DFT results

formula & symmetry & case & functional & computed band gap [eV] & experiment \\
\hline
vacancy-ordered double perovskite Cs$_{2}$TeCl$_{6}$ & Fm$\bar{3}$m & - & GGA-PBE & 2.63 & optical gap 3.15 eV (powder, 300 K, UV-vis absorption) \\
ordered In$_{0.5}$Ga$_{0.5}$S & P6$_{3}$mc & biaxial ε$_{∥}$ = +3%, (0001) plane & PBE0@PBE & 1.87 & - \\